Simulation summary

Cd6HgS5Se2 (R3m), neutral S vacancy (site 5 of 5), 42-atom cell, from the pure elements | DFT (r2SCAN) | E_form 3.07 eV
monoclinic InAl4BP6 (Cm, monoclinic) | DFT (r2SCAN) | orientationally averaged effective hole mass (harmonic average) 0.340 m_0
double perovskite Ba2ScSbO6, sulfur-on-oxygen substitution (SO), 1-in-24 replacement | hybrid DFT (HSE06) | theoretical largest eigenvalue gap in the neighborhood of the Fermi level 4.435 eV | theoretical energy gap between occupied and unoccupied states 4.435 eV; vs observed: undoped Ba2ScSbO6 (Fm-3m): band gap = 4.2 eV (powder, diffuse reflectance)
tetragonal Ta2WAl (P4/mmm, tetragonal), neutral antisite tantalum on the tungsten sublattice (TaW), 32-atom supercell | hybrid DFT (HSE06) | mean density of states in a window of roughly ±0.4 eV centred on EF 0.434 states/eV per atom
monoclinic In8TeS2Se5 (Pm, monoclinic), two-dimensional structure, 1-layer | MACE-MPA-0+D3(BJ) (machine-learned potential) | ΔEf -0.43 eV per atom
Sc3Ru2Al (P4/mmm), (110) surface, 9.1 Å film | SOGGA | theoretical band gap 0.00 eV
HfVGa, (100) film, about 9 Å thick (on the ordered crystal's own axes), with In for the outermost Ga | DFT-PBEsol | workfunction 4.12 eV
Au3Ag2In (Pmmn) | PET-MAD-S 1.6 (machine-learned potential) | shear modulus (VRH average) 18.79 GPa | VRH Young's modulus 52.88 GPa | ν_VRH 0.407 | polycrystalline longitudinal elastic wave velocity vl 2.933 km s⁻¹ | polycrystalline transverse sound velocity 1.160 km s⁻¹ | θD from elastic constants 148.6 K
tetragonal Rh4PtAl5 (P4/mmm, tetragonal) | PET-OMat-S (machine-learned potential) | compression modulus 187 GPa
Ag2F5 (C2/c), (100) surface, 13.5 Å film | hybrid DFT (HSE06) | workfunction 7.33 eV
tetragonal Cs2ReFBr5 (100) (I4mm, tetragonal), 11.2 Å thick | DFT (r2SCAN) (remark: not the ground state) | electron affinity χ 4.40 eV
KZnP, (11-20) slab, film thickness ~10 Å, plane indexed on the ordered lattice, Na replacing the outermost K atoms | HISS | theoretical minimum direct energy gap 2.162 eV
triclinic Sn2Si5C6Ge (P1, triclinic), neutral antisite silicon on the tin sublattice (SiSn) (next to 2 C), 28-atom supercell | DFT (r2SCAN) | mean density of states in a window of roughly ±0.4 eV centred on EF 0.097 states/eV per atom
cubic NbCo4Ag (F-43m, cubic), neutral interstitial hydrogen atom (H_i), 24-site supercell, all Δμ = 0 relative to the elemental phases | DFT (r2SCAN) | E_form 0.45 eV
trigonal YAgSe2 (11-20) (P-3m1, trigonal), 16.1 Å thick | HISS | theoretical minimum direct energy gap 2.750 eV
monoclinic K4NiPdTe4 (C2/m, monoclinic) | PET-OMat-S (machine-learned potential) | shear modulus (VRH average) 9.71 GPa | VRH Young's modulus 25.53 GPa | maximum zone-centre phonon frequency ω_max of the modelled cell 230.8 cm⁻¹ | mixing enthalpy with respect to Immm K2PdTe2 and Immm K2NiTe2 -1.698 meV/atom | ν_VRH 0.315 | polycrystalline longitudinal elastic wave velocity vl 2.915 km s⁻¹
Ti5Ge (Cmmm), (100) surface, 5.8 Å film | DFT (LDA) (remark: doubtful: it includes the strain energy of another functional's geometry) | surface energy 2.00 J/m²
trigonal BaV2CoO8 (P-3, trigonal) | DFT-PBEsol | magnetization M 0.08 Bohr magnetons per atom
tetragonal Y2PtIn (110) (P4/mmm, tetragonal), 12.5 Å thick | HISS | mean density of states in a window of roughly ±0.2 eV centred on EF 0.544 states/eV per atom
wurtzite-derived Mg2PN3, boron-on-phosphorus substitution (BP), 1-in-6 replacement | DFT-PBEsol (remark: doubtful: the moment doesn't fit the electron count, so bands are partly filled on this k-mesh) | net spin magnetization integrated over the cell 1.481 μ_B | highest spin magnetic moment among all atomic sites 0.321 μ_B
tetragonal Fe4Pd5 (I4/mmm, tetragonal) | MS1 (remark: doubtful: it includes the strain energy of another functional's geometry) | ΔEf -0.11 eV per atom
tetragonal BeCu2I4 (101) (I-42m, tetragonal), 10.5 Å thick | r2SCAN+D4 | electron affinity χ 2.26 eV
trigonal SnSi15 (P3m1, trigonal), neutral silicon-site vacancy (VSi) (site 11 of 15), Sn-rich environment, 64 atoms per supercell | DFT-PBEsol (remark: doubtful: the cells may differ in a second way, such as a distortion that only some of them made, so their differences needn't come from the stated change) | E_form 2.70 eV
SnPt3S4Se4 (P-3m1) | r2SCAN+D3(BJ) | theoretical largest eigenvalue gap in the neighborhood of the Fermi level 0.603 eV | theoretical energy gap between occupied and unoccupied states 0.603 eV
tetragonal Nb8Ru (101) (I4/mmm, tetragonal), 12.3 Å thick | r2SCAN+SOC (remark: doubtful: it includes the strain energy of another functional's geometry) | surface energy 2.63 J/m²
cubic Zn2VO4 (Fd-3m, cubic) | BEEF-vdW (remark: doubtful: it includes the strain energy of another functional's geometry) | ΔEf -1.77 eV per atom
hexagonal PuFe3B2 (P6/mmm, hexagonal) | DFT (r2SCAN) (remark: doubtful: the cells may be in different spin or electronic states, so their differences needn't come from the stated change) | mean density of states in a window of roughly ±0.4 eV centred on EF 0.980 states/eV per atom | spin polarisation near the Fermi level 58.48 % | highest spin magnetic moment among all atomic sites 5.093 μ_B
MgAs2 (I4122), Sc substituting for Mg, 1 in 8 | PET-OMAD-S (machine-learned potential) | substitution energy E_sub -0.48 eV
SrLuCuSe3 (Cmcm), Zr substituting for Lu, 1 in 6 | PBE0-1/3 (remark: doubtful) | theoretical largest eigenvalue gap in the neighborhood of the Fermi level 2.058 eV
tetragonal HfAuIn (110) (I4/mmm, tetragonal), 7.2 Å thick | hybrid DFT (HSE06) | theoretical band gap 0.00 eV
tetragonal HfV2H4 (I41/a, tetragonal) | MN12-L | mean density of states in a window of roughly ±0.4 eV centred on EF 0.427 states/eV per atom
tetragonal Ta2RuNiSn2 (I-42d, tetragonal), cobalt-on-ruthenium substitution (CoRu), 1-in-4 replacement | hybrid DFT (HSE06) | theoretical largest eigenvalue gap in the neighborhood of the Fermi level 0.588 eV | theoretical energy gap between occupied and unoccupied states 0.000 eV